Simulation summary

zinc-blende Si0.5Ge0.5 in #216, -2% uniaxial strain along [111] | DFT (LDA) | volume per atom 20.3 Å^3/atom
SnGeSiS6 in #3 | DFT-PBEsol | volume per atom 29.9 Å^3/atom
WCrB8 in #12 | PET-OMat-S (machine-learned potential) | volume per atom 8.1 Å^3/atom
6H-BaTiO3, +1% uniaxial strain along [1-100] | rigid-ion Morse (force field) | volume per atom 13.4 Å^3/atom; vs experimental value: unstrained BaTiO3 (P63/mmc): volume 13.21 Å³/atom (296 K, diffraction)
Si4Ge2CSn in #156, P3m1 order with 31% unlike pairs | PET-MAD-S 1.6 (machine-learned potential) | volume per atom 19.7 Å^3/atom
GeSiCSn in Pm, -1% biaxial strain in the (010) plane | DFT-PBEsol | volume per atom 17.9 Å^3/atom
LiNiRhF6 in P42nm | PBE+U | volume per atom 11.4 Å^3/atom
ordered InP0.75As0.25 in #8, -0.5% biaxial strain in the (010) plane | DFT-PBEsol | volume per atom 25.9 Å^3/atom
ordered Mg0.25Cd0.25Zn0.5S in #156, +2% biaxial strain in the (0001) plane | DFT-PBEsol | volume per atom 21.9 Å^3/atom
Zn2SSe in P3m1, -1.5% uniaxial strain along [11-20] | DFT (r2SCAN) | volume per atom 21.0 Å^3/atom
WMoO6 in Fm-3m, +0.5% uniaxial strain along [111] | DFT-PBE | volume per atom 14.0 Å^3/atom
B2 CoAl in Pm-3m, +1% biaxial strain in the (001) plane | DFT-PBE | volume per atom 11.7 Å^3/atom
ordered CdS0.5Se0.5 in #160, +0.5% biaxial strain in the (0001) plane | Stillinger-Weber (force field) | volume per atom 26.4 Å^3/atom
Li5HfNAs2 in #123 | MACE-MPA-0 (machine-learned potential) | volume per atom 14.7 Å^3/atom
Hf2ZrO6 in #164 | DFT-PBEsol | volume per atom 10.7 Å^3/atom
CaHg2Sb2 in #139, at 4 GPa | PBE+D3 | volume per atom 26.5 Å^3/atom